| formula | symmetry | system | theory | result | measured |
|---|---|---|---|---|---|
| BaCrO4 | Pnma, no. 62 | - | HSE06+D3 | bulk elastic modulus 56 GPa | bulk modulus = 53 GPa |
| BaIn2O4 | P21/c, no. 14 | - | RPBE | theoretical minimum direct band gap 1.24 eV | band gap = 2.8 eV (monoclinic, powder, diffuse reflectance) |
| pyrochlore Y2Ti2O7 | Fd-3m | on the r2SCAN structure | HSE06 with spin-orbit coupling | theoretical band gap 4.5 eV | - |
| chalcopyrite AgGaSe2 | I-42d | - | AM05 | theoretical minimum direct band gap 0.27 eV | band gap = 1.83 eV (direct) |
| HfAg | P4/nmm | - | hybrid DFT (HSE06) | lattice parameter a 3.344 angstrom; c-axis length 6.958 angstrom | - |
| wurtzite GaN | P63mc | - | RPBE | bulk elastic modulus 161 GPa | bulk modulus = 204 GPa (300 K) |
| Th3N4 | R-3m, no. 166 | - | MS2 | theoretical minimum direct band gap 2.02 eV | - |
| α-Ta2C | P-3m1 | - | SCAN | lattice parameter a 3.095 angstrom; c-axis length 4.911 angstrom | a = 3.1, c = 4.94 Å (CdI2 type (C6)) |
| CsCuZrS3 | Cmcm, no. 63 | based on the r2SCAN crystal structure | CAM-B3LYP | theoretical minimum direct band gap 4.19 eV | band gap = 1.42 eV (diffuse reflectance) |
| cubic La2O3 | Ia-3, no. 206 | - | optB88-vdW | formation energy from the elements -3.7 eV/atom | La2O3 (hexagonal, P-3m1): formation enthalpy = -428.7 kcal/mol (298.15 K) |
| CoPS3 | C2/m, no. 12 | - | BEEF-vdW | formation energy from the elements -0.2 eV/atom | - |
| spinel CdIn2O4 | - | - | DFT (PBEsol) | volume per atom 14 Å^3/atom | volume = 13.75 Å³/atom (diffraction) |